First-principles data

At the GGA-PBEsol level, trigonal SnGe2 (P-3m1, #164) (ε_biax = -1% in the (0001) plane) shows a volume of 26 Å³/atom.
At the r²SCAN level, monoclinic Fe5Rh (C2/m, #12) (remark: without LO-TO splitting) shows a highest zone-center phonon frequency of 309 cm-1.
At the PBEsol+SOC level, perovskite potassium tantalum oxide (shear strain of +2.4% between the [110] and [001] directions) shows a calculated band gap of 1.9 eV. In the lab, unstrained KTaO3 (Pm-3m) shows a band gap of 3.5 eV (powder, diffuse reflectance).
At the HSE level, tetragonal Ti4CoAg (P4/mmm, #123) shows a formation energy of -0.2 eV/atom.
At the DFT-LDA level, černýite (CCdTS) shows a volume of 20 Å³/atom.
According to PET-OMat-S (machine-learned potential), Ga4PAsSb2 (Pmm2) has a volume of 26 Å³/atom.
According to MACE-MPA-0 (machine-learned potential), rhombohedral MgHg3ZnS5 (R3m, #160) has a volume of 25 Å³/atom.
According to PBEsol+D3(BJ), monoclinic Cu4Zn2Sn2SeS7 (Pm, #6) (remark: doubtful: it includes the strain energy of another functional's geometry) has a formation energy of -0.5 eV/atom.